formula & symmetry & system & method & remark & highest phonon wavenumber at q = 0 (without LO–TO splitting) [1/cm] & observed \\
\hline
Pt-Cu-Al compound PtCuAl & #156 & - & EAM (force field) & doubtful: it relaxed to a cell whose proportions differ from the given one's by over 8%; without LO-TO splitting & 281 & - \\
zinc-blende GaAs & F-43m & - & GGA-PBEsol & without LO-TO splitting & 264 & highest zone-centre phonon 267.5 cm⁻¹ (zone-centre TO phonon) \\
Ta3AlC & Pm-3m & - & PET-OMAD-S (machine-learned potential) & without LO-TO splitting & 756 & - \\
Nb-Cu-Rh-Al compound NbCuRhAl & #99 & - & GGA-PBEsol & without LO-TO splitting & 320 & - \\
strontium digallide (SrGa₂) & #191 & - & PET-OMAD-S (machine-learned potential) & without LO-TO splitting & 223 & - \\
NaP3 & R-3m & - & GGA-PBEsol & without LO-TO splitting & 744 & - \\
ordered Cd₀.₅Zn₀.₅S & #115 & +2.4% equibiaxial strain in (001) & GGA-PBEsol & without LO-TO splitting & 295 & - \\
Zr₂TaC₂N & #164 & - & GGA-PBEsol & without LO-TO splitting & 644 & - \\
B2 ScCu & Pm-3m & - & PET-OMAD-S (machine-learned potential) & without LO-TO splitting & 195 & - \\
tantalum vanadium molybdenum carbide TaVMoC₂ & #160 & - & PET-OMat-S (machine-learned potential) & without LO-TO splitting & 664 & - \\
ordered Zn₀.₅Cd₀.₅Te & #115 & - & PET-OMAD-S (machine-learned potential) & without LO-TO splitting & 174 & - \\
L11 PtCu & - & +1% equibiaxial strain in (0001) & PET-MAD-S 1.6 (machine-learned potential) & without LO-TO splitting & 246 & - \\
vanadium ruthenium nitride VRuN & #129 & - & GGA-PBEsol & without LO-TO splitting & 610 & - \\
AuCu2In & P-3m1 & - & GGA-PBEsol & without LO-TO splitting & 215 & - \\
wurtzite ZnS & P63mc & +2.25% biaxial strain in the (0001) plane, other dimensions held & PET-OMat-S (machine-learned potential) & without LO-TO splitting & 308 & unstrained ZnS (F-43m): highest zone-centre phonon 277 cm⁻¹ (Raman scattering at room temperature) \\
β1-trinickel silicide & - & - & PET-OMAD-S (machine-learned potential) & without LO-TO splitting & 339 & - \\
wurtzite boron phosphide & - & pressurized to 6 GPa & LDA & without LO-TO splitting & 845 & BP (zinc blende, F-43m) at ambient pressure: highest zone-centre phonon 794 cm⁻¹ (300 K, Raman scattering) \\
AgAl3 & I4/mmm & - & GGA-PBEsol & without LO-TO splitting & 290 & - \\
fluorite-type CoSi2 & Fm-3m & +0.75% uniaxial strain along [001] & PBE+rVV10L & without LO-TO splitting & 335 & - \\
Cu3Au-type HfIr₃ & - & - & PET-OMAD-S (machine-learned potential) & without LO-TO splitting & 177 & - \\
Ti-Ga compound TiGa₂ & #191 & - & GGA-PBEsol & without LO-TO splitting & 237 & - \\
Ga₂BAs₂Sb & #119 & - & MACE-MPA-0 (machine-learned potential) & without LO-TO splitting & 386 & - \\
TiNiGe half-Heusler & - & - & GGA-PBEsol & without LO-TO splitting & 289 & - \\
hexagonal lanthanum chloride & - & -4.5% equibiaxial strain in (0001) & GGA-PBEsol & without LO-TO splitting & 268 & unstrained LaCl3 (P63/m): highest zone-centre phonon 217 cm⁻¹ (Raman scattering) \\